First-principles data

Calculations on a (11-20)-oriented trigonal LiNbO<sub>3</sub> surface (7.7 Å film) with SevenNet-0 (machine-learned potential) yield a specific surface energy of 0.9 J/m².

Calculations on a freestanding sheet of InOBr (space group Pmmn, No. 59) (2 layers) with PBE+D3(BJ) yield a conduction band minimum below the vacuum level of 4.9 eV.

Calculations on Sn4In3SbSe10 (space group Pm) with revPBE yield an electronic density of states near the Fermi level (within about 0.4 eV) of 0.258 states/eV per atom.

With DFT-PBE, we obtain for the (0001) surface of Li3Bi (space group P63/mmc) (17.0 Å film) an avg. NN distance r<sub>NN</sub> of 2.748 Å, a distance between the top and bottom atomic planes of the slab of 15.21 Å and a minimum interatomic distance of 2.647 Å.

With DFT-PBEsol, we obtain for the (11-20) surface of Al2PAs (space group P3m1) (5.9 Å film) (remark: doubtful: it includes the strain energy of another functional's geometry) a specific surface energy of 0.9 J/m².

With DFT-PBEsol, we obtain for ScInAl<sub>2</sub>O<sub>6</sub> (space group R3, No. 146) a theoretical largest eigenvalue gap in the neighborhood of the Fermi level of 3.496 eV and a theoretical energy gap between occupied and unoccupied states of 3.496 eV.

Calculations on neutral V<sub>P</sub> (site 4 of 5) in B<sub>6</sub>P<sub>5</sub>As (space group Cm, No. 8) (36-atom cell, from the pure elements) with DFT-PBEsol yield an energy of formation of 5.9 eV.

Calculations on the (110) surface of Th3B2C3 (space group P2/m) (7.8 Å film) with DFT-PBEsol yield an electronic density of states near the Fermi level (within about 0.2 eV) of 0.330 states/eV per atom.

With r²SCAN+D3(BJ), we obtain for a freestanding sheet of 2H-WSSe (1 layer) (remark: doubtful) a conduction band minimum below the vacuum level of 3.4 eV.

Calculations on Fe<sub>V</sub> in hexagonal VB<sub>2</sub> (1 in 8) with PBE+rVV10L yield an electronic density of states near the Fermi level (within about 0.4 eV) of 0.431 states/eV per atom, a spin polarization P close to the Fermi level of 4.02 %, a net spin magnetisation per cell of 2.585 μB and a maximum local spin moment of 1.850 μB.

With DFT-r2SCAN, we obtain for the (11-20) surface of ZnCd2Se2Te (space group P3m1) (8.8 Å film) an avg. NN distance r<sub>NN</sub> of 2.544 Å, a distance between the top and bottom atomic planes of the slab of 6.929 Å and a minimum interatomic distance of 2.387 Å.

With DFT-HSE06, we obtain for a (110)-oriented zinc-blende AlP surface (space group F-43m, No. 216) (9.7 Å film) a conduction band minimum below the vacuum level of 4.5 eV.

With DFT-PBE, we obtain for CdMg<sub>2</sub>ZnSe<sub>4</sub> (space group P-42m, No. 111) a harmonic average of the effective mass of holes over crystal directions of 0.354 m_e, a G<sub>H</sub> of 17.95 GPa, a VRH-averaged elastic modulus E of 47.87 GPa, a highest Γ-point phonon frequency of the simulation cell of 282.4 1/cm, an energy relative to the composition-weighted average of CdZn<sub>3</sub>Se<sub>4</sub> and CdMg<sub>3</sub>Se<sub>4</sub> in their P-43m forms of 5.218 meV per atom and a Poisson's ratio (Hill) of 0.333.

Calculations on V substituting for Nb (site 5 of 7) in TaNb7N8 (space group Pmm2) (7.14% V) with DFT-PBEsol yield a unit-cell parameter a of 2.946 Å, a cell length b of 5.488 Å, a c of 10.20 Å, an average bond length at the dopant site (6 nearest neighbors) of 2.151 Å and a volumetric strain based on volume per atom of -1.140 %.

Calculations on HfPtS2Se2 (space group Pm) with PET-MAD-S 1.6+D3(BJ) (machine-learned potential) yield a formation energy from the elements of -1.0 eV/atom.

Calculations on LuZrPt<sub>3</sub>Au (space group Cm, No. 8) with DFT-r2SCAN yield an electronic density of states near the Fermi level (within about 0.4 eV) of 0.428 states/eV per atom.

With DFT-PBEsol, we obtain for neutral V<sub>Se</sub> (next to 1 Al) in LiLu<sub>4</sub>AlSe<sub>8</sub> (space group F-43m, No. 216) (28-atom cell) a largest atomic shift in the host crystal of 0.452 Å.

With SCAN, we obtain for α-MoSi<sub>2</sub> (space group I4/mmm, No. 139) an electronic density of states near the Fermi level (within about 0.4 eV) of 0.094 states/eV per atom.

Calculations on the (100) surface of YTaO4 (space group I-4m2) (8.0 Å film) with MS2 yield a conduction band minimum below the vacuum level of 3.0 eV.

With DFT-PBE, we obtain for a (110)-oriented Li<sub>3</sub>PS<sub>2</sub>Se<sub>2</sub> surface (space group Fmm2, No. 42) (5.8 Å film) an ionization potential of 5.5 eV.

With DFT-PBEsol, we obtain for hexagonal La<sub>2</sub>O<sub>3</sub> (space group P-3m1, No. 164) an atomic volume of 16 Å3/atom. Experimentally, La2O3 (Ia-3) has a volume of 18.62 Å³/atom (diffraction).

With GLLB-SC, we obtain for a freestanding sheet of InGaSeTe (space group Cm, No. 8) (1 layer) a theoretical direct gap E<sub>g</sub>,dir of 2.158 eV.

With r²SCAN+rVV10, we obtain for a freestanding sheet of Mo<sub>4</sub>Se<sub>5</sub>S<sub>3</sub> (space group Cm, No. 8) (1 layer) (remark: doubtful) an ionization potential of 5.7 eV.

With rVV10, we obtain for Bi<sub>4</sub>Sb<sub>2</sub>Te<sub>9</sub> (space group C2/m, No. 12) an atomic volume of 36 Å3/atom.

With HSE03, we obtain for neutral V<sub>Ga</sub> (site 3 of 6) in Ga<sub>6</sub>P<sub>5</sub>As (space group Cm, No. 8) (36-atom cell) a maximum local spin moment of 0.167 μB.

With PET-OMat-S (machine-learned potential), we obtain for Ni2GeSi (space group Pmc21) an atomic volume of 13 Å3/atom.

With DFT-r2SCAN, we obtain for a (10-10)-oriented delta′-NbN surface (10.2 Å film) an electronic density of states near the Fermi level (within about 0.2 eV) of 0.394 states/eV per atom.

Calculations on AgInSe<sub>2</sub> (space group P3m1, No. 156) with DFT (LDA) yield a bulk modulus B of 57 GPa. Experimentally, AgInSe2 (chalcopyrite, I-42d) has a bulk modulus of 42 GPa.

With PBE+D4, we obtain for neutral V<sub>In</sub> in ZB InP (32-atom cell) (remark: doubtful: the moment doesn't fit the electron count, so bands are partly filled on this k-mesh) a net spin magnetisation per cell of 1.885 μB and a maximum local spin moment of 0.154 μB.

With SevenNet-l3i5+D3(BJ) (machine-learned potential), we obtain for neutral O<sub>i</sub> in MgCdZnO<sub>3</sub> (space group P2<sub>1</sub>/m, No. 11) (24-atom cell, from the pure elements) an energy of formation of 1.7 eV.

Calculations on a (0001)-oriented rhombohedral Sb surface (space group R-3m, No. 166) (7.4 Å film) with DFT-PBE yield a theoretical E<sub>gap</sub> of 0.0 eV. As measured, bulk Sb (amorphous) has a band gap of 0.1 eV.

With optB88-vdW, we obtain for GaAl<sub>3</sub>Sb<sub>2</sub>As<sub>2</sub> (space group Amm2, No. 38) a harmonic average of the effective mass of holes over crystal directions of 0.135 m_e.